First-principles data

We ran HSE06 on the (110) facet of ScNbO4 in No. 15 (9.0 Å film) and found that its calculated E_gap is 4.70 eV. As measured, bulk ScNbO4 (monoclinic wolframite-type, P2/c) has a band gap of 4.8 eV (powder, UV-vis diffuse reflectance).